Simulation summary

[DFT (r2SCAN)] RbTlRhF6 in P312: maximum sphere-projected spin moment = 0.37 Bohr magnetons
[DFT (r2SCAN)] Zr2ZnGa2 in Fdd2: small-sphere absorption in water over the 400–700 nm range = 15 μm²/μm³, small-sphere absorption in water over the 700–1350 nm range = 5.6 μm²/μm³
[DFT (r2SCAN)] TaRhIr2 in P4/mmm: unscreened Drude plasma energy = 5.42 eV, smallest principal value of unscreened ħω_p = 5.24 eV, first (lowest) plasmon energy = 14.09 eV, solar energy absorption of an opaque layer = 41 %, fraction of daylight transmitted by a 10-nm-thick film = 10 %, width of the hyperbolic frequency range = 0.00 eV
[r2SCAN shifted to the HSE06 gap] RbInZrF6 in P-31c: ordinary refractive index at 589 nm = 1.65, index of refraction along c at a wavelength of 589 nm = 1.88
[DFT (r2SCAN)] Zr2Rh3Al in P6_3/mmc: mean Bader atomic volume of zirconium = 14.2 Å^3, mean Bader atomic volume of rhodium = 20.9 Å^3, mean Bader atomic volume of aluminum = 6.7 Å^3
[r2SCAN+U] InCrF6 in R-3: cell volume per atom = 13.1 Å³ per atom
[DFT (r2SCAN)] CsMn5S8 in P1: electron m* at 7° relative to [011] = 0.51 m0, electron m* at 33° relative to [110] = 2.1 m0, electron m* at 25° relative to [1−11] = 4.4 m0
[DFT (r2SCAN)] calcite-type scandium orthoborate in R-3c: hydrostatic pressure coefficient of the energy gap = 26.7 meV/GPa, calculated ∂Eg/∂(ln V) = -4.55 eV, calculated slope of the minimum direct gap vs. ln(V/V0) = -4.55 eV, bulk modulus (K) = 170 GPa [expt.: bulk modulus = 166 GPa (synchrotron powder XRD in a diamond anvil cell at room temperature)]
[DFT (r2SCAN)] SrPt2Ga2 in I4/mmm: cell volume per atom = 20.1 Å³ per atom
[r2SCAN+U+rVV10] Rb2NaCu2Br6 in C2/m: formation energy per atom = -1.22 eV/atom
[DFT (r2SCAN)] AlTi2Te4 in C2/m: formation energy per atom = -0.66 eV/atom
[r2SCAN+rVV10] C30H34N8O8 in P-1: density of states effective mass for electrons = 11 m0, Nc at 300 K = 9.4e+20 cm^-3, spacing of the two lowest CBs = 0.01 eV, hole effective mass mp* = 20 m0, DOS effective mass m*_DOS (holes) = 13 m0, effective density of states for holes at T = 300 K = 1.1e+21 cm^-3